First-principles data

| formula | symmetry | case | theory | average volume per atom [Å³/atom] | observed |
|---|---|---|---|---|---|
| Cd2TiSe2S2 | Fmm2 | - | PET-OMAD-S (machine-learned potential) | 26.3 | - |
| MgThBr6 | P-31m | - | rVV10 | 34.0 | - |
| BiTeF | P3m1 | - | rVV10 | 25.8 | - |
| SiSe₂ | Ibam | pressure: 4 GPa | r2SCAN+rVV10 | 23.6 | SiSe2 (Ibam) at ambient pressure: volume = 28.25 Å³/atom (diffraction) |
| RhLiNa₂H₆ | P-3m1 | - | PET-MAD-S 1.6 (machine-learned potential) | 11.5 | - |
| GaAuTe₂ | I-42d | +2.4% strain applied along the [110] axis | r2SCAN0 | 29.7 | - |
| ZnOsNa₂C₆N₆ | Fm-3m | - | HSE | 18.7 | - |
| TiNi2 | Cmcm | +1% uniaxial strain along [010] | r²SCAN | 12.1 | - |
| Zn₂AuCaSi | I4mm | - | r2SCAN+SOC | 18.6 | - |
| InHg₂AgSe₄ | I-42m | - | PET-MAD-S 1.6 (machine-learned potential) | 28.9 | - |
| NiLaCa₂Sr | P4/mmm | - | HSE | 37.0 | - |
| monoclinic Ga₂S₃ | - | - | r²SCAN | 22.0 | volume = 21.34 Å³/atom (294 K, diffraction) |
| LaPd3Au2 | P6/mmm | - | r²SCAN | 19.5 | - |
| InNaBa₂ | Immm | - | PET-MAD-S 1.6 (machine-learned potential) | 41.2 | - |
| PtNO₂F₆ | Cmmm | pressure: 3 GPa | HSE06+D3(BJ) | 12.0 | - |
| Al₄Pt | R-3m | - | HSE | 15.9 | - |
| ThCr2Si2-type SrCo2Si2 | I4/mmm | -1% biaxial strain in the (001) plane | r²SCAN | 16.5 | - |
| Y3LiAl3Ge2 | P-62m | - | HSE | 20.0 | - |
| SrCa2As2P | Amm2 | - | PET-OMAD-S (machine-learned potential) | 26.2 | - |
| ZnPdMg | Amm2 | - | GGA-PBEsol | 15.1 | - |
| hexagonal ZnTe | P6₃mc | - | r²SCAN | 28.6 | volume = 27.59 Å³/atom (diffraction) |
| HfLi₂Ca₂Se₅ | C2/m | - | r²SCAN | 22.7 | - |
| Mg2As2O7 | C2/m | at 15 GPa | mBEEF | 10.7 | Mg2As2O7 (C2/m) at ambient pressure: volume = 11.77 Å³/atom (diffraction) |
| SnIn₂ZnN₄ | I-42m | - | MACE-MPA-0+D3(BJ) (machine-learned potential) | 14.6 | - |